With r2SCAN+rVV10, we obtain for monoclinic Tl2CeSmS4 in P2/m an average volume per atom of 27.5 Å3/atom.
Calculations on C26H32Cl2MnN4O2 in P-1 with r2SCAN+rVV10 yield an average volume per atom of 9.0 Å3/atom.
With DFT (r2SCAN), we obtain for tetragonal Ti2IrPtCu2In2 in P-4m2 an average volume per atom of 15.7 Å3/atom.
With DFT (r2SCAN), we obtain for In7Bi in I4/mmm an average volume per atom of 27.4 Å3/atom.
With DFT (r2SCAN), we obtain for orthorhombic Mg2Hf3Zn2 in Cmmm an average volume per atom of 20.2 Å3/atom.
With r2SCAN+U, we obtain for orthorhombic MgFe2O(PO4)2 in Pnma an average volume per atom of 11.4 Å3/atom.
With DFT (r2SCAN), we obtain for tetragonal Sc2Mg3AgAu2 in P-4m2 an average volume per atom of 18.9 Å3/atom.
With DFT (r2SCAN), we obtain for B2 NaCl in Pm-3m an average volume per atom of 20.7 Å3/atom. In experiments on NaCl (Fm-3m), the volume is 22.42 Å³/atom (295 K, diffraction).
With r2SCAN+U, we obtain for orthorhombic Pu2O2Cl5 in Cmmm an average volume per atom of 26.8 Å3/atom.
With DFT (r2SCAN), we obtain for tetragonal VPt12Sn3 in P4/mmm an average volume per atom of 15.9 Å3/atom.
With DFT (r2SCAN), we obtain for monoclinic BaAuSn2 in C2/c an average volume per atom of 29.4 Å3/atom.
With DFT (r2SCAN), we obtain for orthorhombic ZrMnAl in Amm2 an average volume per atom of 17.3 Å3/atom.